BaSrCu2As2 (No. 164) by r2SCAN+SOC => density of states within about 0.2 eV of the Fermi energy 0.097 states/eV per atom
MoCo2B2 (No. 139), at the lattice parameters of NbCo2B2 by GGA-PBEsol => density of states within about 0.2 eV of the Fermi energy 0.668 states/eV per atom, ħω_p (directional average) 4.955 eV, ωp (basal plane) 4.106 eV, Drude plasma energy ħω_p along the c axis 6.320 eV, directionally averaged resistivity–mean free path product 7.835 10⁻¹⁶ Ω m², ab-plane ρ × λ 10.33 10⁻¹⁶ Ω m²
TaAl (No. 198) by WC => density of states within about 0.2 eV of the Fermi energy 0.824 states/eV per atom
VReS3Se (No. 156) by rVV10 => density of states within about 0.2 eV of the Fermi energy 0.966 states/eV per atom, Hill shear modulus 29.03 GPa, isotropic Young's modulus in the Voigt–Reuss–Hill (VRH) scheme 73.25 GPa, elastic stiffness constant C11 120.3 GPa, elastic stiffness constant C12 19.11 GPa, elastic stiffness constant C13 27.62 GPa
Hf3WC4 (No. 221) by LAK => density of states within about 0.2 eV of the Fermi energy 0.271 states/eV per atom
W2O2IBr3 (P1) by TM => density of states within about 0.2 eV of the Fermi energy 0.276 states/eV per atom
Nb5Mo3 (No. 123), under biaxial strain of +2% in the (100) plane by OFR2 => density of states within about 0.2 eV of the Fermi energy 0.863 states/eV per atom
Sc3Te2Se (P-3m1) by sX-LDA => density of states within about 0.2 eV of the Fermi energy 0.599 states/eV per atom
YZrP2 (No. 166) by rMS-RPBEl => density of states within about 0.2 eV of the Fermi energy 0.379 states/eV per atom, mean magnitude of the group velocity on the Fermi surface 6.361 10⁵ m/s
CrB-type ScSi by AM05 => density of states within about 0.2 eV of the Fermi energy 0.531 states/eV per atom, mean magnitude of the group velocity on the Fermi surface 4.246 10⁵ m/s
CaZr2Pt2 (I4/mmm) by rev-vdW-DF2 => density of states within about 0.2 eV of the Fermi energy 0.538 states/eV per atom
MgPt4PdSb (No. 123) by HSE12+SOC => density of states within about 0.2 eV of the Fermi energy 0.274 states/eV per atom
VGa (No. 63), +1.5% (001) biaxial strain, out-of-plane dimension fixed by HSE06 hybrid DFT => density of states within about 0.2 eV of the Fermi energy 0.248 states/eV per atom, mean magnitude of the group velocity on the Fermi surface 4.517 10⁵ m/s
Rh2Cu (No. 139) by HSE06 hybrid DFT => density of states within about 0.2 eV of the Fermi energy 0.892 states/eV per atom, mean magnitude of the group velocity on the Fermi surface 4.147 10⁵ m/s
PtCu4 (No. 87) by MS-B86bl => density of states within about 0.2 eV of the Fermi energy 0.329 states/eV per atom
La2Sc3P4As (Imm2), +2.4% biaxial strain in the (010) plane by GGA-PBEsol => density of states within about 0.2 eV of the Fermi energy 0.133 states/eV per atom, E_strain 15.50 meV per atom, half-trace of the in-plane stress tensor (compression negative) 4.441 GPa
MoIr2Cu (No. 123) by r2SCAN meta-GGA => density of states within about 0.2 eV of the Fermi energy 0.834 states/eV per atom, mean magnitude of the group velocity on the Fermi surface 5.200 10⁵ m/s, ħω_p (directional average) 7.405 eV, ωp (basal plane) 7.862 eV, Drude plasma energy ħω_p along the c axis 6.396 eV, directionally averaged resistivity–mean free path product 5.695 10⁻¹⁶ Ω m²
B2 PdAl (Pm-3m) by DFT-LDA => density of states within about 0.2 eV of the Fermi energy 0.316 states/eV per atom, mean magnitude of the group velocity on the Fermi surface 10.50 10⁵ m/s
La2Y2Ge2O (No. 139), at the lattice parameters of La2Y2Sn2O by HISS (remark: doubtful: the average over energy may be far from the value at the Fermi level itself, and can even change the other way) => density of states within about 0.2 eV of the Fermi energy 0.843 states/eV per atom
MoRu3Co2 (No. 187) by DFT-LDA => density of states within about 0.2 eV of the Fermi energy 1.177 states/eV per atom, degree of spin polarisation around EF 0.74 %, largest atomic spin magnetic moment 1.030 Bohr magnetons
MnAs2 (No. 58) by PBEsol+SOC => density of states within about 0.2 eV of the Fermi energy 0.384 states/eV per atom, largest atomic spin magnetic moment 1.057 Bohr magnetons, largest magnitude of the atomic orbital moment μL 0.031 Bohr magnetons
Hf2V3Cu (No. 166), at the lattice parameters of Hf2V3Pt by r2SCAN meta-GGA => density of states within about 0.2 eV of the Fermi energy 1.055 states/eV per atom, ħω_p (directional average) 3.530 eV, ωp (basal plane) 3.544 eV, Drude plasma energy ħω_p along the c axis 3.501 eV, directionally averaged resistivity–mean free path product 11.17 10⁻¹⁶ Ω m², ab-plane ρ × λ 11.01 10⁻¹⁶ Ω m²
Mg2Ge (No. 129) by LAK => density of states within about 0.2 eV of the Fermi energy 0.258 states/eV per atom
Y2ZrP3 (No. 139), under biaxial strain of -1% in the (001) plane by r2SCAN+SOC => density of states within about 0.2 eV of the Fermi energy 0.249 states/eV per atom, E_strain 3.786 meV per atom, half-trace of the in-plane stress tensor (compression negative) -2.916 GPa
Pt (Fm-3m), +1% uniaxial strain along [001] by OFR2 => density of states within about 0.2 eV of the Fermi energy 1.791 states/eV per atom, mean magnitude of the group velocity on the Fermi surface 4.279 10⁵ m/s, ħω_p (directional average) 8.807 eV, ωp (basal plane) 8.800 eV, Drude plasma energy ħω_p along the c axis 8.821 eV, directionally averaged resistivity–mean free path product 3.504 10⁻¹⁶ Ω m² [experiment: unstrained Pt (Fm-3m): plasma energy = 5.1 eV, plasma energy = 6.6 eV (300 K, infrared Drude fit), plasma energy = 5.15 eV (Drude fit by eye to infrared optical constants)]
infinite-layer SrCuO2 (P4/mmm), +3.6% uniaxial strain along [110] by r2SCAN meta-GGA => density of states within about 0.2 eV of the Fermi energy 0.182 states/eV per atom, mean magnitude of the group velocity on the Fermi surface 6.701 10⁵ m/s, ħω_p (directional average) 4.060 eV, directionally averaged resistivity–mean free path product 20.61 10⁻¹⁶ Ω m², E_strain 13.68 meV per atom, stress along the uniaxial loading direction (positive for tension) 9.235 GPa
Mo2CSi (No. 194), at the lattice parameters of Ti2CSi by r2SCAN meta-GGA => density of states within about 0.2 eV of the Fermi energy 0.608 states/eV per atom
Ti4NiZn (No. 123) by GGA-PBEsol => density of states within about 0.2 eV of the Fermi energy 0.822 states/eV per atom, Hill shear modulus 55.17 GPa, isotropic Young's modulus in the Voigt–Reuss–Hill (VRH) scheme 145.8 GPa, elastic stiffness constant C11 213.3 GPa, elastic stiffness constant C12 86.38 GPa, elastic stiffness constant C13 120.7 GPa
V3Cu (No. 65), P = 5 GPa by GGA-PBEsol => density of states within about 0.2 eV of the Fermi energy 0.877 states/eV per atom, mean magnitude of the group velocity on the Fermi surface 3.367 10⁵ m/s
NiGaO3 (No. 194), under biaxial strain of -0.5% in the (11-20) plane by r2SCAN meta-GGA => density of states within about 0.2 eV of the Fermi energy 0.250 states/eV per atom, degree of spin polarisation around EF 100 %, largest atomic spin magnetic moment 1.028 Bohr magnetons, E_strain 0.161 meV per atom, half-trace of the in-plane stress tensor (compression negative) -0.748 GPa
Au2GeSe3 (No. 44) by rev-vdW-DF2 => density of states within about 0.2 eV of the Fermi energy 0.351 states/eV per atom
Nb2Co (No. 139) by r2SCAN meta-GGA => density of states within about 0.2 eV of the Fermi energy 0.837 states/eV per atom, mean magnitude of the group velocity on the Fermi surface 3.475 10⁵ m/s, degree of spin polarisation around EF 12.86 %, largest atomic spin magnetic moment 1.373 Bohr magnetons